Calculated properties

Within PBEsol, Y2AuCuSb4 (P-4m2, No. 115) is found to have a lattice constant a of 4.295 Å, a lattice constant c of 9.832 Å, a density of 8.473 g/cm³, a mean distance to the nearest neighbour of 2.920 Å, a shortest distance from Cu to its first shell of neighbours of 2.756 Å and a longest distance from Cu to its first shell of neighbours of 3.288 Å. Within PBEsol, RuCo3Si8 (Cmmm, No. 65) is found to have a lattice constant a of 7.577 Å, a lattice constant b of 10.95 Å, a lattice constant c of 3.783 Å, a density of 5.320 g/cm³ and a mean distance to the nearest neighbour of 2.306 Å. Ba3Zr2HfO9 (P-3m1, No. 164) was studied in PBE, where its lattice constant a equals 5.963 Å, its lattice constant c equals 7.303 Å, its density equals 6.771 g/cm³ and its mean distance to the nearest neighbour equals 2.279 Å. AuAlSe2 (Pmn21) (-2.4% uniaxial strain along [100]) was studied in PBE+D3(BJ), where its lattice constant a equals 3.833 Å, its lattice constant b equals 10.95 Å, its lattice constant c equals 4.436 Å, its density equals 6.815 g/cm³, its mean distance to the nearest neighbour equals 2.440 Å and its shortest distance from Se to its first shell of neighbours equals 2.363 Å. Experimentally, K3NbO8 (I-42m) has a = 6.803 Å (powder X-ray diffraction). Within r2SCAN, K3NbO8 (I-42m, No. 121) is found to have a lattice constant a of 6.816 Å, a lattice constant c of 7.745 Å, a density of 3.122 g/cm³, a mean distance to the nearest neighbour of 1.839 Å, a shortest distance from Nb to its first shell of neighbours of 2.005 Å and a longest distance from Nb to its first shell of neighbours of 2.059 Å. In2GaAs2Sb (Cm, No. 8) (-0.8% (100) biaxial strain) was studied in r2SCAN, where its lattice constant a equals 14.37 Å, its lattice constant b equals 4.277 Å, its lattice constant c equals 6.068 Å, its density equals 5.595 g/cm³, its mean distance to the nearest neighbour equals 2.558 Å and its shortest distance from As to its first shell of neighbours equals 2.452 Å. Experiment gives unstrained Zr (P63/mmc) a density of 6520 kg/m³ (standard conditions). Experiment gives unstrained Zr (hexagonal, P63/mmc) a = 3.23 Å. α-Zr (-3.6% (0001) biaxial strain) was studied in PBEsol, where its lattice constant a equals 3.070 Å, its lattice constant c equals 5.305 Å, its density equals 6.995 g/cm³, its mean distance to the nearest neighbour equals 3.070 Å, its shortest distance from Zr to its first shell of neighbours equals 3.070 Å and its longest distance from Zr to its first shell of neighbours equals 3.190 Å. CoNi3Si4 (R3, No. 146) (-1% (0001) biaxial strain) was studied in PBEsol, where its lattice constant a equals 6.229 Å, its lattice constant c equals 7.722 Å, its density equals 6.669 g/cm³, its mean distance to the nearest neighbour equals 2.322 Å, its shortest distance from Ni to its first shell of neighbours equals 2.325 Å and its longest distance from Ni to its first shell of neighbours equals 2.755 Å. Within r2SCAN, Bi2SbTe3 (P-3m1, No. 164) (-1.6% (0001) biaxial strain) is found to have a lattice constant a of 4.680 Å, a lattice constant c of 10.36 Å, a density of 7.797 g/cm³, a mean distance to the nearest neighbour of 3.196 Å, a shortest distance from Sb to its first shell of neighbours of 3.173 Å and a longest distance from Sb to its first shell of neighbours of 3.173 Å. Within PBE, KSbSe2 (P2/c) (+3% uniaxial strain along [001]) is found to have a lattice constant a of 6.695 Å, a lattice constant b of 6.610 Å, a lattice constant c of 13.94 Å, a density of 3.770 g/cm³, a mean distance to the nearest neighbour of 2.774 Å and a shortest distance from Sb to its first shell of neighbours of 2.608 Å. SnSi2 (Cm, No. 8) was studied in PBEsol, where its lattice constant a equals 15.19 Å, its lattice constant b equals 4.086 Å, its lattice constant c equals 9.785 Å, its density equals 3.979 g/cm³, its mean distance to the nearest neighbour equals 2.431 Å and its β of the conventional cell equals 106.0 °. TaNbW2Se8 (P-6m2, No. 187) was studied in r2SCAN+D3(BJ), where its lattice constant a equals 3.375 Å, its lattice constant c equals 25.90 Å, its density equals 8.272 g/cm³, its mean distance to the nearest neighbour equals 2.561 Å, its shortest distance from Se to its first shell of neighbours equals 2.545 Å and its longest distance from Se to its first shell of neighbours equals 2.579 Å. Within PBEsol, In2Sc5N7 (I-4m2, No. 119) is found to have a lattice constant a of 3.476 Å, a lattice constant c of 33.79 Å, a density of 4.495 g/cm³ and a mean distance to the nearest neighbour of 2.104 Å. Within rVV10, FeC2N2S2 (P-1, No. 2) is found to have a lattice constant a of 3.664 Å, a lattice constant b of 5.434 Å, a lattice constant c of 5.853 Å, a density of 2.612 g/cm³, a mean distance to the nearest neighbour of 1.417 Å and a shortest distance from C to its first shell of neighbours of 1.176 Å. CuAu-ordered GaAlN2 (-1.5% (110) biaxial strain) was studied in PBEsol, where its lattice constant a equals 3.144 Å, its lattice constant c equals 4.356 Å, its density equals 4.813 g/cm³, its mean distance to the nearest neighbour equals 1.900 Å, its shortest distance from N to its first shell of neighbours equals 1.887 Å and its longest distance from N to its first shell of neighbours equals 1.939 Å. Experiment gives unstrained MgSiN2 (Pna21) a density of 3.12 g/cm³ (X-ray density, X-ray powder diffraction). Within PBE, chalcopyrite MgSiN2 (uniaxial strain ε = +1.6% along [001]) is found to have a lattice constant a of 4.600 Å, a lattice constant c of 8.211 Å, a density of 3.074 g/cm³, a mean distance to the nearest neighbour of 1.852 Å, a shortest distance from N to its first shell of neighbours of 1.766 Å and a longest distance from N to its first shell of neighbours of 1.766 Å. Measurements on Nb2O2F3 (C2/c) find b = 5.161 Å (X-ray diffraction, on the paper's own axes). Within PBEsol, Nb2O2F3 (C2/c, No. 15) (+3% (001) biaxial strain) is found to have a lattice constant a of 13.32 Å, a lattice constant b of 5.315 Å, a lattice constant c of 5.581 Å, a density of 4.955 g/cm³, a mean distance to the nearest neighbour of 2.025 Å and a shortest distance from F to its first shell of neighbours of 2.080 Å. SnSi2C3 (P3m1, No. 156) (-3% (0001) biaxial strain) was studied in PBE, where its lattice constant a equals 3.159 Å, its lattice constant c equals 8.385 Å, its density equals 4.834 g/cm³, its mean distance to the nearest neighbour equals 1.818 Å, its shortest distance from Si to its first shell of neighbours equals 1.829 Å and its longest distance from Si to its first shell of neighbours equals 1.942 Å. Within PBE+D3(BJ), MoReS2Te2 (P-6m2, No. 187) is found to have a lattice constant a of 3.375 Å, a lattice constant c of 12.64 Å, a density of 8.009 g/cm³ and a mean distance to the nearest neighbour of 2.553 Å. Within r2SCAN, NbMoCN (P3m1, No. 156) (uniaxial strain ε = +0.5% along [0001]) is found to have a lattice constant a of 2.952 Å, a lattice constant c of 5.565 Å, a density of 8.495 g/cm³, a mean distance to the nearest neighbour of 2.176 Å, a shortest distance from C to its first shell of neighbours of 2.151 Å and a longest distance from C to its first shell of neighbours of 2.223 Å. Ge2Si4C (Cm, No. 8) (-1% (010) biaxial strain) was studied in LDA, where its lattice constant a equals 12.01 Å, its lattice constant b equals 3.652 Å, its lattice constant c equals 10.80 Å, its density equals 3.797 g/cm³, its mean distance to the nearest neighbour equals 2.100 Å and its shortest distance from Ge to its first shell of neighbours equals 1.970 Å. Al4P2AsSb (Pmm2, No. 25) (pressurized to 3 GPa) was studied in PBE, where its lattice constant a equals 4.001 Å, its lattice constant b equals 8.017 Å, its lattice constant c equals 5.655 Å, its density equals 3.355 g/cm³, its mean distance to the nearest neighbour equals 2.421 Å and its shortest distance from Al to its first shell of neighbours equals 2.390 Å. Within PBE+D3(BJ), V2TaMoS8 (P-6m2) (+1.5% biaxial strain in the (0001) plane) is found to have a lattice constant a of 3.238 Å, a lattice constant c of 23.52 Å, a density of 4.940 g/cm³, a mean distance to the nearest neighbour of 2.405 Å, a shortest distance from S to its first shell of neighbours of 2.373 Å and a longest distance from S to its first shell of neighbours of 2.455 Å. SnSi3Ge4 (P-43m, No. 215) (-2.25% (111) biaxial strain) was studied in PBEsol, where its lattice constant a equals 5.623 Å, its density equals 4.613 g/cm³, its mean distance to the nearest neighbour equals 2.410 Å, its shortest distance from Ge to its first shell of neighbours equals 2.389 Å and its longest distance from Ge to its first shell of neighbours equals 2.562 Å.